According to r²SCAN, Sb$_2$S$_2$Se in Immm, #71 has a cell volume per atom of 27.1 Å3/atom. According to PET-MAD-S 1.6 (machine-learned potential), TaMoSi$_2$C$_4$ in P3m1, #156 (P3m1 order with 40% unlike pairs) has a cell volume per atom of 11.9 Å3/atom. According to PBEsol, BeZn$_4$S$_3$Se$_2$ in I$\bar{4}$m2, #119 has a cell volume per atom of 19.4 Å3/atom. At the PBEsol level, Ca$_3$YPt$_4$ in I4/mmm, #139 (-1.5% uniaxial strain along [001]) shows a cell volume per atom of 20.2 Å3/atom. According to MACE-MPA-0+D3(BJ) (machine-learned potential), ordered Cd$_{0.75}$Zn$_{0.25}$S$_{0.75}$Se$_{0.25}$ in Amm2, #38 has a cell volume per atom of 24.5 Å3/atom. According to MEAM (force field), VNi$_7$ in Fm$\bar{3}$m, #225 (+3% biaxial strain in the (001) plane) has a cell volume per atom of 11.9 Å3/atom. At the PET-OMat-S (machine-learned potential) level, Bi$_2$YInO$_6$ in Pc, #7 (-1.2% biaxial strain in the (001) plane) shows a cell volume per atom of 15.0 Å3/atom. At the PET-OMAD-S (machine-learned potential) level, Ba$_2$BiBr in R$\bar{3}$m, #166 shows a cell volume per atom of 41.7 Å3/atom. At the PBEsol level, Hf4Pt3Au in Pm shows a cell volume per atom of 18.6 Å3/atom. According to r²SCAN, Ga$_5$Al$_2$As$_5$Sb$_2$ in R3m, #160 (+4.5% uniaxial strain along [0001]) has a cell volume per atom of 25.3 Å3/atom. According to PBEsol, YWAs$_3$ in P2$_1$/m, #11 (-1% biaxial strain in the (001) plane) has a cell volume per atom of 29.0 Å3/atom. At the PBEsol level, TlCrF$_6$ in R$\bar{3}$, #148 shows a cell volume per atom of 13.4 Å3/atom. According to r²SCAN, TiAu$_4$ in I4/m, #87 (+1.5% uniaxial strain along [100]) has a cell volume per atom of 17.0 Å3/atom. According to PBEsol, Cu$_2$HgGa$_2$S$_5$ in Cm, #8 has a cell volume per atom of 19.8 Å3/atom. At the vdW-DF-C09 level, BaRh$_3$Zn$_2$ in P6/mmm, #191 shows a cell volume per atom of 17.8 Å3/atom. According to SCAN+rVV10, Mg4IrPtAl2 in P-6m2 has a cell volume per atom of 17.2 Å3/atom. According to rev-vdW-DF2, ZnSnSCl$_2$ in Cmcm, #63 (+0.8% uniaxial strain along [001]) has a cell volume per atom of 22.5 Å3/atom. At the CHGNet 0.3.0 (machine-learned potential) level, Bi$_2$SbS$_2$ in C2/m, #12 (+3% biaxial strain in the (001) plane) (remark: doubtful: it relaxed to a cell whose proportions differ from the given one's by over 8%) shows a cell volume per atom of 29.9 Å3/atom. At the PBEsol level, La$_3$Pt$_3$InGaSn in Pm, #6 shows a cell volume per atom of 22.4 Å3/atom. According to EAM (force field), Co$_3$Pt$_2$Pd$_5$ in P4/mmm, #123 has a cell volume per atom of 13.8 Å3/atom. At the LDA level, YTe in P-6m2 shows a cell volume per atom of 27.4 Å3/atom. In experiments on YTe (Fm-3m), the volume is 28.30 Å³/atom (diffraction). At the PET-OMat-S (machine-learned potential) level, ordered Ga$_{0.4}$Al$_{0.6}$As$_{0.2}$Sb$_{0.8}$ in Cm, #8 (-1% uniaxial strain along [010]) shows a cell volume per atom of 28.6 Å3/atom. According to PBEsol, Cr$_7$Ir in P4/mmm, #123 (remark: doubtful) has a cell volume per atom of 11.7 Å3/atom. According to HSE12s, TaHf7N4 in P3m1 has a cell volume per atom of 15.2 Å3/atom.